formula & symmetry & functional & result & experiment \\
\hline
AcPdH3 & Pm-3m & r2SCAN & maximum phonon frequency ω$_{max}$ at the Gamma point (no NAC) 827 cm^-1; lowest optical phonon frequency -27 cm^-1 & - \\
CsOCN & Ima2 & r2SCAN & maximum phonon frequency ω$_{max}$ at the Gamma point (no NAC) 2199 cm^-1; position of the strongest Raman peak between 120 and 400 cm⁻¹ 143 cm^-1; scattering efficiency S of the strongest band at Raman shifts from 120 to 400 cm⁻¹ 73.6 10⁻⁹ per cm and steradian; Raman efficiency summed over all non-longitudinal modes between 120 and 400 cm⁻¹ 78.4 10⁻⁹ per cm and steradian; Raman area ratio A$_{peak}$/A$_{total}$ (strongest peak within 120–400 cm⁻¹ over full spectrum) 17 % & - \\
YBiI6 & R3 & r2SCAN & maximum phonon frequency ω$_{max}$ at the Gamma point (no NAC) 170 cm^-1; ν (strongest Raman line) 108 cm^-1; Raman scattering efficiency of the strongest peak above 50 cm⁻¹ 1177.8 10⁻⁹ per cm and steradian; Raman efficiency summed over all non-longitudinal modes above 50 cm⁻¹ 2637.4 10⁻⁹ per cm and steradian; integrated intensity of the dominant Raman line normalised to the sum over all lines above 50 cm⁻¹ (LO lines excluded) 45 % & - \\
BaS$_3$ & P-42$_1$m & r2SCAN & maximum phonon frequency ω$_{max}$ at the Gamma point (no NAC) 468 cm^-1; position of the strongest Raman peak between 120 and 400 cm⁻¹ 232 cm^-1; scattering efficiency S of the strongest band at Raman shifts from 120 to 400 cm⁻¹ 559.0 10⁻⁹ per cm and steradian; Raman efficiency summed over all non-longitudinal modes between 120 and 400 cm⁻¹ 1344.7 10⁻⁹ per cm and steradian; Raman area ratio A$_{peak}$/A$_{total}$ (strongest peak within 120–400 cm⁻¹ over full spectrum) 18 % & - \\
Tl$_2$SiF$_6$ & Fm-3m & r2SCAN+rVV10 & maximum phonon frequency ω$_{max}$ at the Gamma point (no NAC) 715 cm^-1; position of the strongest Raman peak between 120 and 400 cm⁻¹ 381 cm^-1; scattering efficiency S of the strongest band at Raman shifts from 120 to 400 cm⁻¹ 3.7 10⁻⁹ per cm and steradian; Raman efficiency summed over all non-longitudinal modes between 120 and 400 cm⁻¹ 3.7 10⁻⁹ per cm and steradian; Raman area ratio A$_{peak}$/A$_{total}$ (strongest peak within 120–400 cm⁻¹ over full spectrum) 3 % & highest zone-centre phonon = 690 cm⁻¹ (powder, ATR infrared spectroscopy) \\
SrP$_3$ & C2/m & r2SCAN & maximum phonon frequency ω$_{max}$ at the Gamma point (no NAC) 441 cm^-1; lowest optical phonon frequency 67 cm^-1; Sr vibrational wavenumber (in phase with its own images) 117 cm^-1 & - \\
Rh$_4$Lu$_5$La & P4/mmm & r2SCAN & maximum phonon frequency ω$_{max}$ at the Gamma point (no NAC) 157 cm^-1; lowest optical phonon frequency 31 cm^-1; La vibrational wavenumber (in phase with its own images) 65 cm^-1 & - \\
SrLiP & P6$_3$/mmc & r2SCAN+rVV10 & maximum phonon frequency ω$_{max}$ at the Gamma point (no NAC) 415 cm^-1; fraction of the total IR intensity in the strongest line 34 %; I$_{IR}$ of the most intense line 508 km/mol per formula unit; volume-normalised total infrared band strength 22.87 km/mol per Å³ & - \\
RhV$_3$H & Ama2 & r2SCAN+rVV10 & maximum phonon frequency ω$_{max}$ at the Gamma point (no NAC) 1731 cm^-1; lowest optical phonon frequency 122 cm^-1; H vibrational wavenumber (in phase with its own images) 1389 cm^-1 & - \\
KAuS$_2$H$_2$ & C2 & r2SCAN+rVV10 & maximum phonon frequency ω$_{max}$ at the Gamma point (no NAC) 2452 cm^-1; position of the strongest Raman peak between 120 and 400 cm⁻¹ 287 cm^-1; scattering efficiency S of the strongest band at Raman shifts from 120 to 400 cm⁻¹ 266.3 10⁻⁹ per cm and steradian; Raman efficiency summed over all non-longitudinal modes between 120 and 400 cm⁻¹ 660.1 10⁻⁹ per cm and steradian; Raman area ratio A$_{peak}$/A$_{total}$ (strongest peak within 120–400 cm⁻¹ over full spectrum) 7 % & - \\
brannerite-type ZnV2O6 & C2/m & r2SCAN & maximum phonon frequency ω$_{max}$ at the Gamma point (no NAC) 950 cm^-1; scattering efficiency S of the strongest band at Raman shifts from 120 to 400 cm⁻¹ 651.2 10⁻⁹ per cm and steradian; Raman efficiency summed over all non-longitudinal modes between 120 and 400 cm⁻¹ 2516.2 10⁻⁹ per cm and steradian; Raman area ratio A$_{peak}$/A$_{total}$ (strongest peak within 120–400 cm⁻¹ over full spectrum) 12 % & highest zone-centre phonon = 914 cm⁻¹ (powder, Raman) \\
orthorhombic perovskite TiCaO$_3$ & - & r2SCAN & maximum phonon frequency ω$_{max}$ at the Gamma point (no NAC) 813 cm^-1; position of the strongest Raman peak between 120 and 400 cm⁻¹ 253 cm^-1; scattering efficiency S of the strongest band at Raman shifts from 120 to 400 cm⁻¹ 88.9 10⁻⁹ per cm and steradian; Raman efficiency summed over all non-longitudinal modes between 120 and 400 cm⁻¹ 291.0 10⁻⁹ per cm and steradian; Raman area ratio A$_{peak}$/A$_{total}$ (strongest peak within 120–400 cm⁻¹ over full spectrum) 17 % & - \\
matlockite-type BaHBr & - & r2SCAN & maximum phonon frequency ω$_{max}$ at the Gamma point (no NAC) 858 cm^-1; frequency ω of the phonon with the highest infrared intensity 703 cm^-1; fraction of the total IR intensity in the strongest line 68 %; I$_{IR}$ of the most intense line 2384 km/mol per formula unit; volume-normalised total infrared band strength 45.68 km/mol per Å³ & - \\
t-barium tin tetrafluoride & - & r2SCAN & maximum phonon frequency ω$_{max}$ at the Gamma point (no NAC) 457 cm^-1; position of the strongest Raman peak between 120 and 400 cm⁻¹ 140 cm^-1; scattering efficiency S of the strongest band at Raman shifts from 120 to 400 cm⁻¹ 47.1 10⁻⁹ per cm and steradian; Raman efficiency summed over all non-longitudinal modes between 120 and 400 cm⁻¹ 81.4 10⁻⁹ per cm and steradian; Raman area ratio A$_{peak}$/A$_{total}$ (strongest peak within 120–400 cm⁻¹ over full spectrum) 20 % & highest zone-centre phonon = 467 cm⁻¹ (powder, Raman at ambient pressure) \\
Li2PdTl & F-43m & r2SCAN & maximum phonon frequency ω$_{max}$ at the Gamma point (no NAC) 353 cm^-1; lowest optical phonon frequency 121 cm^-1; root mean square phonon frequency ω$_{rms}$ 222 cm^-1 & - \\
In$_2$Tl$_2$Ba & I4/mmm & r2SCAN & maximum phonon frequency ω$_{max}$ at the Gamma point (no NAC) 156 cm^-1; lowest optical phonon frequency 26 cm^-1; Ba vibrational wavenumber (in phase with its own images) 53 cm^-1 & - \\
YOI & P4/nmm & r2SCAN & maximum phonon frequency ω$_{max}$ at the Gamma point (no NAC) 511 cm^-1; position of the strongest Raman peak between 120 and 400 cm⁻¹ 360 cm^-1; scattering efficiency S of the strongest band at Raman shifts from 120 to 400 cm⁻¹ 59.3 10⁻⁹ per cm and steradian; Raman efficiency summed over all non-longitudinal modes between 120 and 400 cm⁻¹ 63.8 10⁻⁹ per cm and steradian; Raman area ratio A$_{peak}$/A$_{total}$ (strongest peak within 120–400 cm⁻¹ over full spectrum) 13 % & - \\
LiOCN & R3m & r2SCAN & maximum phonon frequency ω$_{max}$ at the Gamma point (no NAC) 2288 cm^-1; position of the strongest Raman peak between 120 and 400 cm⁻¹ 253 cm^-1; scattering efficiency S of the strongest band at Raman shifts from 120 to 400 cm⁻¹ 2.1 10⁻⁹ per cm and steradian; Raman efficiency summed over all non-longitudinal modes between 120 and 400 cm⁻¹ 3.0 10⁻⁹ per cm and steradian; Raman area ratio A$_{peak}$/A$_{total}$ (strongest peak within 120–400 cm⁻¹ over full spectrum) 0.0 % & - \\
AlGaCl$_6$ & P312 & r2SCAN+rVV10 & maximum phonon frequency ω$_{max}$ at the Gamma point (no NAC) 398 cm^-1; position of the strongest Raman peak between 120 and 400 cm⁻¹ 301 cm^-1; scattering efficiency S of the strongest band at Raman shifts from 120 to 400 cm⁻¹ 198.1 10⁻⁹ per cm and steradian; Raman efficiency summed over all non-longitudinal modes between 120 and 400 cm⁻¹ 331.8 10⁻⁹ per cm and steradian; Raman area ratio A$_{peak}$/A$_{total}$ (strongest peak within 120–400 cm⁻¹ over full spectrum) 60 % & - \\
BaCdTi2O6 & R3 & r2SCAN & maximum phonon frequency ω$_{max}$ at the Gamma point (no NAC) 790 cm^-1; position of the strongest Raman peak between 120 and 400 cm⁻¹ 301 cm^-1; scattering efficiency S of the strongest band at Raman shifts from 120 to 400 cm⁻¹ 1785.9 10⁻⁹ per cm and steradian; Raman efficiency summed over all non-longitudinal modes between 120 and 400 cm⁻¹ 4856.2 10⁻⁹ per cm and steradian; integrated intensity of the dominant Raman line in the 120 to 400 cm⁻¹ window normalised to the sum over all lines above 50 cm⁻¹ (LO lines excluded) 27 % & - \\
AlAsO4 & I-4 & r2SCAN & maximum phonon frequency ω$_{max}$ at the Gamma point (no NAC) 980 cm^-1; position of the strongest Raman peak between 120 and 400 cm⁻¹ 359 cm^-1; scattering efficiency S of the strongest band at Raman shifts from 120 to 400 cm⁻¹ 101.6 10⁻⁹ per cm and steradian; Raman efficiency summed over all non-longitudinal modes between 120 and 400 cm⁻¹ 141.3 10⁻⁹ per cm and steradian; Raman area ratio A$_{peak}$/A$_{total}$ (strongest peak within 120–400 cm⁻¹ over full spectrum) 50 % & - \\
KSbBr$_2$F$_4$ & P4$_2$/m & r2SCAN & maximum phonon frequency ω$_{max}$ at the Gamma point (no NAC) 615 cm^-1; frequency ω of the phonon with the highest infrared intensity 595 cm^-1; fraction of the total IR intensity in the strongest line 24 %; I$_{IR}$ of the most intense line 283 km/mol per formula unit; volume-normalised total infrared band strength 5.69 km/mol per Å³ & - \\
BaSrNp2N6 & I222, no. 23 & r2SCAN & maximum phonon frequency ω$_{max}$ at the Gamma point (no NAC) 833 cm^-1 & - \\
NaCu3Pb5 & P6/mmm & r2SCAN & maximum phonon frequency ω$_{max}$ at the Gamma point (no NAC) 164 cm^-1; lowest optical phonon frequency 20 cm^-1; Na vibrational wavenumber (in phase with its own images) 76 cm^-1 & - \\